Calculated properties

formula	space group	case	theory	remark	result	experiment
zinc-blende AlP	-	biaxially strained by +3% in the (111) plane	r2SCAN	-	static dielectric constant 9.8	unstrained AlP (F-43m): static permittivity 9.8 (300 K)
Cd2SSe	R3m	biaxially strained by +3% in the (0001) plane	PET-OMat-S (machine-learned potential)	-	energy relative to the unstrained cell 12.87 meV/atom; mean in-plane stress, positive in tension 2.401 GPa	-
KNaRbIrH6	F-43m	-	PET-OMat-S+D3(BJ) (machine-learned potential)	doubtful: the cell is unstable against strain in DFT	elastic constant C11 91.51 GPa; elastic constant C12 1.61 GPa; elastic constant C44 -16.14 GPa	-
YV2Sn2	I4/mmm	-	LDA	-	density of states within about 0.2 eV of the Fermi level 0.511 states/eV per atom	-
In6AlAsSb6	Imm2	-	PBEsol	-	shear modulus (Hill average) 22.20 GPa; Young's modulus (Hill average) 57.23 GPa; highest zone-centre vibration of the computed cell 297.8 cm⁻¹; Poisson's ratio (Hill average) 0.289; Vickers hardness (empirical estimate) 3.352 GPa; longitudinal speed of sound in a polycrystal 3.685 km/s	-
SnGe7As8Se8	P2	-	r2SCAN+D3(BJ)	-	volume 26.2 Å³ per atom	-
Cr2Mn3Al	P4/mmm	at 5 GPa	r2SCAN	-	lattice constant a 2.792 Å; lattice constant c 8.471 Å; density 7.438 g/cm³; mean distance to the nearest neighbour 2.383 Å; shortest distance from Al to its first shell of neighbours 2.513 Å; longest distance from Al to its first shell of neighbours 2.804 Å	-
Sr2CaZn3	P4/mmm	-	PBEsol	-	bulk modulus 31 GPa	-
MgZnO2	P-6m2	+3% biaxial strain in the (10-10) plane	LDA	-	volume 11.1 Å³ per atom	-
Ag5Al	P4/mmm	at a pressure of 1.5 GPa	r2SCAN+SOC	-	density of states within about 0.2 eV of the Fermi level 0.271 states/eV per atom	-
Co4AlIn2Ge	Pmmm	-	rVV10	-	density of states within about 0.4 eV of the Fermi level 0.601 states/eV per atom; spin polarisation near the Fermi level 10.28 %; largest spin moment on one atom 0.619 μB	-
HfZr2	I4/mmm	-	PBEsol	-	formation energy 0.04 eV per atom	-
BaSr2Sb2	P-3m1	-	PET-OMAD-S (machine-learned potential)	-	elastic constant C44 19.67 GPa; Poisson's ratio (Hill average) 0.291; longitudinal speed of sound in a polycrystal 3.100 km/s; transverse speed of sound in a polycrystal 1.684 km/s; elastic Debye temperature 164.8 K	-
Hf2ZrIn3	Cmmm	-	PET-OMat-S (machine-learned potential)	without LO-TO splitting	highest zone-center phonon frequency 185 cm⁻¹	-
CaMgRh2N2	Fmmm	-	TPSS	-	density of states within about 0.4 eV of the Fermi level 0.409 states/eV per atom	-
La3Au3BiSbPH3	R3	-	r2SCAN	-	hole mass (harmonic mean over directions) 0.235 m_e; highest zone-centre vibration of the computed cell 1321 cm⁻¹; energy of mixing from La3Au3Bi2SbH3 and La3Au3SbP2H3 in the R3 structure -3.848 meV/atom	-
δ-TaNO	-	-	PBEsol	-	volume 13.0 Å³ per atom	TaNO (P21/c): volume 10.66 Å³/atom (diffraction)
GaAlB2As4	Cm	-	TASK	doubtful	mean electron effective mass 0.33 electron masses	-
RbK2TlBr4	P2/m	biaxially strained by +1.2% in the (001) plane	r2SCAN	-	static dielectric constant 7.8	-
Ca5S4Se	I4/mmm	-	PET-OMAD-S (machine-learned potential)	-	shear modulus (Hill average) 38.74 GPa; Young's modulus (Hill average) 95.22 GPa; elastic constant C11 107.6 GPa; elastic constant C12 45.38 GPa; elastic constant C13 22.67 GPa; elastic constant C33 130.5 GPa	-
YMoGe	P4/nmm	-	LDA	-	net magnetic moment 0.00 μB per atom	-
Al3GaN4	P-43m	-	LDA	-	energy of mixing from GaN and AlN in the F-43m structure 1.045 meV/atom	-
CdPbF6	R-3	-	MN12-SX	-	calculated band gap 3.91 eV	-
HfTi2NbN4	Pmm2	-	r2SCAN	-	density 8.475 g/cm³; mean distance to the nearest neighbour 2.168 Å; lattice constant a 3.000 Å; lattice constant b 5.317 Å; lattice constant c 5.198 Å; mean distance from the Ti site to its 6 nearest neighbours 2.184 Å	-
K2Na2TiTe4	C222	biaxially strained by +2% in the (100) plane	HSE06	-	calculated band gap 2.26 eV	-
Ni3Ga2Al	P4/mmm	-	SCAN	-	formation energy -0.52 eV per atom	-
Nb2MoIr	Fm-3m	-	PBEsol	-	elastic Debye temperature 375.5 K	-
TiSiTe	P4/nmm	-	PBEsol+DMFT	-	largest lasting moment of a d shell in the paramagnet 0.048 μB; largest instantaneous moment of a d shell 1.622 μB; mass enhancement of the quasiparticles 1.100	-
WSnS2Se2	R3m	-	rev-vdW-DF2	-	density of states within about 0.2 eV of the Fermi level 0.221 states/eV per atom	-
ReB2-type RuB2	-	-	HSE06	-	calculated band gap 0.00 eV	RuB2 (orthorhombic layered, puckered boron honeycomb, Pmmn): band gap 0 eV (metallic, no gap)
MgSnO3	P21/m	biaxially strained by +1.5% in the (001) plane	MACE-MPA-0+D3(BJ) (machine-learned potential)	-	energy relative to the unstrained cell 2.732 meV/atom; mean in-plane stress, positive in tension 2.099 GPa	-
monoclinic HfMo2O8	C2/c	biaxially strained by +1% in the (001) plane	optB86b-vdW	-	calculated smallest direct gap 3.091 eV	-